Task: estimate the PET-OMat-S (machine-learned potential) result for Ca1 Co2 Mg1 Si2 (P-3m1, No. 164) (at 3 GPa).
Answer: atomic volume 15.7 Å³ per atom

Task: estimate the r2SCAN meta-GGA result for D022 VPt3 (I4/mmm) (-2% uniaxial strain along [001]).
Answer: atomic volume 14.7 Å³ per atom
In the lab, unstrained VPt3 (I4/mmm) shows a volume of 14.36 Å³/atom (diffraction).

Q: What does DFT (PBEsol) give for Cd5Se4Te (R3m)?
A: The atomic volume is 29.4 Å³ per atom.

Q: What does DFT (PBEsol) give for Fe2 Nb1 (Fd-3m, No. 227) (spins ferromagnetic)?
A: The atomic volume is 12.4 Å³ per atom.